Simulation summary

According to PET-OMat-S (machine-learned potential), wurtzite ZnSe (P63mc) (at 2 GPa) has a Tr(κ_L)/3 at room temperature of 15.78 W m-1 K-1, a κ_L perpendicular to c at room temperature of 15.27 W m-1 K-1, a phonon thermal conductivity along the c-axis at room temperature of 16.79 W m-1 K-1 and a mean κ_lat of the monoisotopic crystal at room temperature of 16.54 W m-1 K-1. In the lab, ZnSe (F-43m) at ambient pressure shows a thermal conductivity of 19 W/(m K) (300 K). In the lab, ZnSe (cubic, F-43m) at ambient pressure shows a thermal conductivity of 18 W/(m K) (single crystal). In the lab, ZnSe (sphalerite, F-43m) at ambient pressure shows a thermal conductivity of 19 W/(m K).

According to PET-OMat-S (machine-learned potential), InSc2N3 (P3m1) has a Tr(κ_L)/3 at room temperature of 47.21 W m-1 K-1, a κ_L perpendicular to c at room temperature of 58.61 W m-1 K-1, a phonon thermal conductivity along the c-axis at room temperature of 24.42 W m-1 K-1 and a mean κ_lat of the monoisotopic crystal at room temperature of 47.35 W m-1 K-1.

According to PET-MAD-S 1.6+D3(BJ) (machine-learned potential), Al3PSb2 (I-4m2) (shear strain of +3.38% between the [001] and [100] directions) has a Tr(κ_L)/3 at room temperature of 27.78 W m-1 K-1, a κ_L perpendicular to c at room temperature of 30.86 W m-1 K-1 and a mean κ_lat of the monoisotopic crystal at room temperature of 28.29 W m-1 K-1.

At the PET-OMat-S+D3(BJ) (machine-learned potential) level, β-ZrNCl (under 6 GPa) shows a Tr(κ_L)/3 at room temperature of 15.69 W m-1 K-1, a κ_L perpendicular to c at room temperature of 21.09 W m-1 K-1, a phonon thermal conductivity along the c-axis at room temperature of 4.895 W m-1 K-1 and a mean κ_lat of the monoisotopic crystal at room temperature of 16.87 W m-1 K-1.

According to PET-OMAD-S (machine-learned potential), wurtzite BN has a Tr(κ_L)/3 at room temperature of 671.2 W m-1 K-1, a κ_L perpendicular to c at room temperature of 690.6 W m-1 K-1, a phonon thermal conductivity along the c-axis at room temperature of 632.3 W m-1 K-1 and a mean κ_lat of the monoisotopic crystal at room temperature of 1177 W m-1 K-1. As measured, BN (cubic, F-43m) has a thermal conductivity of 748 W/(m K) (300 K). As measured, BN (hexagonal (α-BN), P63/mmc) has a thermal conductivity of 2.9 W/(m K) (along c). As measured, BN (hexagonal) has a thermal conductivity of 0.62 W/(cm K) (in the basal plane, 293 K, pyrolytic (CVD), turbostratic).

According to PET-OMat-S (machine-learned potential), ordered Al0.75In0.25P (P-43m) has a Tr(κ_L)/3 at room temperature of 29.95 W m-1 K-1 and a mean κ_lat of the monoisotopic crystal at room temperature of 30.03 W m-1 K-1.

According to PET-OMAD-S (machine-learned potential), zinc-blende BP has a Tr(κ_L)/3 at room temperature of 443.7 W m-1 K-1 and a mean κ_lat of the monoisotopic crystal at room temperature of 492.6 W m-1 K-1. Measurements on BP (F-43m) find a thermal conductivity of 500 W/(m K) (cubic, 298 K).

At the PET-MAD-S 1.6+D3(BJ) (machine-learned potential) level, rock-salt SrTe ([001] axis strained uniaxially by -3%) shows a Tr(κ_L)/3 at room temperature of 12.08 W m-1 K-1, a κ_L perpendicular to c at room temperature of 10.42 W m-1 K-1, a phonon thermal conductivity along the c-axis at room temperature of 15.41 W m-1 K-1 and a mean κ_lat of the monoisotopic crystal at room temperature of 12.45 W m-1 K-1.

At the PET-MAD-S 1.6 (machine-learned potential) level, fluorite-type BaCl2 shows a Tr(κ_L)/3 at room temperature of 3.239 W m-1 K-1 and a mean κ_lat of the monoisotopic crystal at room temperature of 3.272 W m-1 K-1.

At the PET-OMAD-S+D3(BJ) (machine-learned potential) level, wurtzite ZnTe ([0001] axis strained uniaxially by +2.4%) shows a Tr(κ_L)/3 at room temperature of 18.12 W m-1 K-1, a κ_L perpendicular to c at room temperature of 17.66 W m-1 K-1, a phonon thermal conductivity along the c-axis at room temperature of 19.04 W m-1 K-1 and a mean κ_lat of the monoisotopic crystal at room temperature of 18.88 W m-1 K-1. When unstrained ZnTe (F-43m) is measured, the thermal conductivity is 13.21 W/(m K) (295 K, photopyroelectric diffusivity and effusivity) and the thermal conductivity is 18 W/(m K) (300 K). When unstrained ZnTe (cubic, F-43m) is measured, the thermal conductivity is 0.18 W/(cm K), or 18 W/(m K) (300 K).

At the PET-OMAD-S (machine-learned potential) level, TiSiC2 (P3m1) ([0001] axis strained uniaxially by -2%) shows a Tr(κ_L)/3 at room temperature of 62.62 W m-1 K-1, a κ_L perpendicular to c at room temperature of 75.35 W m-1 K-1, a phonon thermal conductivity along the c-axis at room temperature of 37.17 W m-1 K-1 and a mean κ_lat of the monoisotopic crystal at room temperature of 65.81 W m-1 K-1.

At the PET-MAD-S 1.6 (machine-learned potential) level, B1 CaTe (under 8 GPa) shows a Tr(κ_L)/3 at room temperature of 29.43 W m-1 K-1 and a mean κ_lat of the monoisotopic crystal at room temperature of 31.91 W m-1 K-1.

According to PET-OMAD-S+D3(BJ) (machine-learned potential), half-Heusler ScNiSb (F-43m) (+2.25% biaxial strain in the (001) plane) has a Tr(κ_L)/3 at room temperature of 12.64 W m-1 K-1, a κ_L perpendicular to c at room temperature of 12.19 W m-1 K-1, a phonon thermal conductivity along the c-axis at room temperature of 13.54 W m-1 K-1 and a mean κ_lat of the monoisotopic crystal at room temperature of 12.94 W m-1 K-1. As measured, unstrained ScNiSb (F-43m) has a thermal conductivity of 8.1 W/(m K) (295 K, measured total).

At the PET-OMAD-S (machine-learned potential) level, wurtzite BeO shows a Tr(κ_L)/3 at room temperature of 346.6 W m-1 K-1, a κ_L perpendicular to c at room temperature of 347.9 W m-1 K-1, a phonon thermal conductivity along the c-axis at room temperature of 344.0 W m-1 K-1 and a mean κ_lat of the monoisotopic crystal at room temperature of 353.6 W m-1 K-1. When BeO (P63mc) is measured, the thermal conductivity is 2.5 W/(cm K) (approximate) and the thermal conductivity is 370 W/(m K) (bromellite, in the basal plane).

According to PET-OMat-S (machine-learned potential), half-Heusler YNiSb ([001] axis strained uniaxially by -1.5%) has a Tr(κ_L)/3 at room temperature of 8.475 W m-1 K-1, a κ_L perpendicular to c at room temperature of 8.110 W m-1 K-1, a phonon thermal conductivity along the c-axis at room temperature of 9.207 W m-1 K-1 and a mean κ_lat of the monoisotopic crystal at room temperature of 8.706 W m-1 K-1. When unstrained YNiSb (F-43m) is measured, the thermal conductivity is 2.3 W/(m K) (300 K, lattice part).

According to PET-OMAD-S (machine-learned potential), wurtzite MgTe (P63mc) has a Tr(κ_L)/3 at room temperature of 8.482 W m-1 K-1, a κ_L perpendicular to c at room temperature of 8.026 W m-1 K-1, a phonon thermal conductivity along the c-axis at room temperature of 9.393 W m-1 K-1 and a mean κ_lat of the monoisotopic crystal at room temperature of 8.756 W m-1 K-1.

According to PET-OMat-S (machine-learned potential), orthorhombic FeS2 has a Tr(κ_L)/3 at room temperature of 60.58 W m-1 K-1 and a mean κ_lat of the monoisotopic crystal at room temperature of 65.66 W m-1 K-1. When FeS2 (pyrite, Pa-3) is measured, the thermal conductivity is 37.9 W/(m K) (273 K).

According to GGA-PBEsol, zinc-blende GaP (under 2 GPa) has a Tr(κ_L)/3 at room temperature of 113.3 W m-1 K-1 and a mean κ_lat of the monoisotopic crystal at room temperature of 128.4 W m-1 K-1. When GaP (F-43m) at ambient pressure is measured, the thermal conductivity is 110 W/(m K) (300 K).

According to PET-OMat-S+D3(BJ) (machine-learned potential), ordered AlP0.5As0.5 (P3m1) (under biaxial strain of -1.2% in the (11-20) plane) has a Tr(κ_L)/3 at room temperature of 44.73 W m-1 K-1, a κ_L perpendicular to c at room temperature of 49.22 W m-1 K-1, a phonon thermal conductivity along the c-axis at room temperature of 35.75 W m-1 K-1 and a mean κ_lat of the monoisotopic crystal at room temperature of 44.73 W m-1 K-1.

At the PET-OMAD-S+D3(BJ) (machine-learned potential) level, cristobalite-type BPO4 (I-4) (under biaxial strain of +3% in the (100) plane) shows a Tr(κ_L)/3 at room temperature of 40.51 W m-1 K-1, a κ_L perpendicular to c at room temperature of 41.23 W m-1 K-1, a phonon thermal conductivity along the c-axis at room temperature of 39.09 W m-1 K-1 and a mean κ_lat of the monoisotopic crystal at room temperature of 40.69 W m-1 K-1.

At the GGA-PBEsol level, antifluorite Li2O (under biaxial strain of +2.4% in the (111) plane) (remark: doubtful) shows a Tr(κ_L)/3 at room temperature of 15.32 W m-1 K-1, a κ_L perpendicular to c at room temperature of 14.24 W m-1 K-1, a phonon thermal conductivity along the c-axis at room temperature of 17.47 W m-1 K-1 and a mean κ_lat of the monoisotopic crystal at room temperature of 15.66 W m-1 K-1.

At the PET-OMAD-S+D3(BJ) (machine-learned potential) level, rorisite (CaFCl) (P4/nmm) (under 2 GPa) shows a Tr(κ_L)/3 at room temperature of 5.588 W m-1 K-1, a κ_L perpendicular to c at room temperature of 6.431 W m-1 K-1, a phonon thermal conductivity along the c-axis at room temperature of 3.902 W m-1 K-1 and a mean κ_lat of the monoisotopic crystal at room temperature of 5.705 W m-1 K-1.

According to GGA-PBEsol, zinc-blende AlAs (F-43m) has a Tr(κ_L)/3 at room temperature of 74.66 W m-1 K-1 and a mean κ_lat of the monoisotopic crystal at room temperature of 74.66 W m-1 K-1. As measured, it has a thermal conductivity of 91 W/(m K) (300 K, handbook value).

According to GGA-PBEsol, B4P3N (P-43m) has a Tr(κ_L)/3 at room temperature of 168.6 W m-1 K-1 and a mean κ_lat of the monoisotopic crystal at room temperature of 176.9 W m-1 K-1.